| Formula | Symmetry | System | Method | Remark | Computed energy band gap [eV] | expt. |
|---|---|---|---|---|---|---|
| MgGeP2 | I-42d | - | DD-r2SCANH | - | 2.21 | MgGeP2 (sphalerite, F-43m): band gap = 2.0 eV |
| rhombohedral indium monoselenide | - | +1.12% [1-100]/[11-20] shear strain | HSE06+D3 | - | 1.22 | unstrained InSe (γ, R3m): band gap = 1.25 eV (single crystal, 298 K, PL peak energy, exfoliated multilayer flake about 20 nm thick, photoluminescence) |
| ordered Sn2.5Si1.5C | R3m | - | HSE06 hybrid DFT | - | 0.00 | - |
| Pb6Se3S2 | C2/m | - | MS-B86bl | - | 0.00 | - |
| ordered Si0.5Ge0.5 | R-3m | +2% equibiaxial strain in (11-20) | r2SCAN meta-GGA | - | 0.39 | Si0.5Ge0.5 (alloy, amorphous): optical gap = 1.45 eV (film, hydrogenated a-Si,Ge:H, about 50 at.% Ge, glow discharge, Tauc plot) |
| Ni2Ru3 | R-3m | - | rev-vdW-DF2 | - | 0.00 | - |
| Ca4SSe3 | Cmmm | -2.4% biaxial strain in the (001) plane | GGA-PBEsol | - | 1.72 | - |
| V2CGe | P63/mmc | +1.12% shear strain between [1-100] and [11-20] | r2SCAN meta-GGA | - | 0.00 | unstrained V2CGe (MAX phase, P63/mmc): band gap = 0 eV (a metal, no gap) |
| AuO2F6 | P-1 | at 1 GPa | HSE06+D3(BJ) | - | 2.11 | - |
| MnFeCoSn | Pmmm | fixed MnCoRuSn cell | optB88-vdW | - | 0.00 | - |
| RbBiSe2 | R-3m | - | LDA (VWN) | - | 0.96 | - |
| Al2Pd3Zn | P4/mmm | fixed Mg2Pd3Zn cell | LDA (VWN) | - | 0.00 | - |
| Al4N2PAs | P3m1 | - | r2SCAN-L | - | 0.00 | - |
| ordered PbGe0.5Si3.5 | R3m | fixed Sn2GeSi7 cell | HSE12s+SOC | - | 0.00 | - |
| GaAlSe3 | Cc | - | B1WC | - | 2.28 | - |
| Sn3Ge2SiN8 | R3m | at 3 GPa | HSE06 hybrid DFT | - | 2.11 | - |
| Na2InI3 | Immm | - | HSE06 hybrid DFT | - | 2.93 | - |
| ordered InP0.8Sb0.2 | Imm2 | -1.2% equibiaxial strain in (100) | optB86b-vdW | - | 0.00 | - |
| delafossite AgAlO2 | R-3m | at 3 GPa | HSE06 hybrid DFT | - | 2.92 | AgAlO2 (R-3m) at ambient pressure: optical gap = 3.6 eV (powder, diffuse reflectance) |
| KTlS2 | P-6m2 | - | GGA-PBEsol | - | 1.19 | - |
| HfZrSnS6 | R3 | under 1 GPa | DSH | - | 1.40 | - |
| ordered HgS0.25Se0.25Te0.5 | P-42m | - | HSE06 hybrid DFT | - | 0.00 | - |
| β-gallium nitride | - | +2% equibiaxial strain in (110) | BEEF-vdW | - | 1.24 | unstrained GaN (zincblende, F-43m): band gap = 3.3 eV (0 K, direct) |
| Bi2O2Se | I4/mmm | - | r2SCAN meta-GGA | - | 0.82 | - |
| CdTa2O6 | Imm2 | on the lattice of ZnTa2O6 | r2SCAN meta-GGA | - | 3.41 | - |
| MoPt2-type WPt2 | - | +3% equibiaxial strain in (001) | HSE06 hybrid DFT | - | 0.00 | - |
| SrMg2InSn | I4mm | - | r2SCAN meta-GGA | - | 0.00 | - |
| beta-strontium bromide | - | - | r2SCAN meta-GGA | doubtful: two programs disagree under PBEsol | 4.84 | - |
| WSTe | R3m | - | HISS | - | 0.81 | - |
| MgCd5Se6 | P3m1 | - | HSE06 hybrid DFT | - | 1.75 | - |
| inverse Heusler Mn2FeGa | F-43m | (001) in-plane biaxial strain of -3%, no out-of-plane cell relaxation | r2SCAN meta-GGA | - | 0.00 | - |
| InTaO4 | C2/m | +0.75% uniaxial strain along [010] | HSE06 hybrid DFT | - | 5.18 | - |